DFT results

| Crystal | Space group | Functional | Remark | Result | experiment |
|---|---|---|---|---|---|
| K$_{2}$MgC$_{2}$O$_{6}$ | R$\bar{3}$m | PBE0 | - | elastic constant C33 54.9 GPa; elastic constant C44 13.1 GPa; elastic constant C66 55.3 GPa | - |
| CeB6 | Pm-3m | r2SCAN0 | - | lattice constant a 4.125 Å | a = 4.132 Å (simple cubic hexaboride, single crystal, lattice parameter measurement on grown crystals) |
| Mn4Nb2O9 | P-3c1 | PBE0 | in its own antiferromagnetic order | magnetic moment 0.00 μB per atom | - |
| Mg$_{48}$Si$_{34}$O$_{147}$H$_{62}$ | Pm | PBE+D3 | it relaxed far from the starting structure | computed least direct gap 4.41 eV | - |
| chalcopyrite ZnSiP2 | I-42d | SCAN | - | volume 18.8 Å³ per atom | - |
| europium zinc phosphide (EuZn$_{2}$P$_{2}$) | P$\bar{3}$m1 | PBE+D3 | - | lattice constant a 4.024 Å; lattice constant c 6.742 Å | a = 4.085, c = 7.002 Å (trigonal anti-La2O3 (CaAl2Si2) type, single crystal, 213 K, single-crystal X-ray diffraction) |
| rock salt RbBr | Fm$\bar{3}$m | revPBE+D3 | - | longitudinal speed of sound 2.48 km/s; transverse speed of sound 1.36 km/s; Debye temperature 122 K | longitudinal speed of sound 2.59 km/s (at 298 K), transverse speed of sound 1.37 km/s (B1, polycrystal), Debye temperature 131 K (calorimetric, limit T to 0 K) |
| perovskite NiKF$_{3}$ | Pm$\bar{3}$m | r2SCAN+D4 | - | isotropic shear modulus 46.3 GPa; isotropic Young's modulus 118 GPa; isotropic Poisson's ratio 0.275; elastic constant C11 168 GPa; elastic constant C12 47.0 GPa; elastic constant C13 47.0 GPa | shear modulus 45.6 GPa (cubic perovskite, 298 K, Hill average of measured single-crystal elastic constants, ultrasonic pulse), Poisson's ratio 0.273 (perovskite, 298 K, Hill average of measured single-crystal constants, ultrasonic pulse) |
| orthorhombic OsB$_{2}$ | - | PBE0 | - | volume 9.0 Å³ per atom | volume 9.18 Å³/atom (diffraction) |
| MnNi | P4/mmm | r2SCANh | - | volume 12.7 Å³ per atom | volume 11.89 Å³/atom (diffraction) |
| indium telluride (In$_{2}$Te$_{3}$) | Imm2 | r2SCAN meta-GGA | - | lattice constant a 4.415 Å; lattice constant b 13.307 Å; lattice constant c 6.343 Å | - |
| bismuth copper sulfide (BiCu$_{3}$S$_{3}$) | P2$_{1}$2$_{1}$2$_{1}$ | rev-vdW-DF2 | without LO-TO splitting | highest zone-center phonon 345 cm⁻¹ | BiCu3S3 (P212121): highest zone-centre phonon 331 cm⁻¹ (film, Raman) |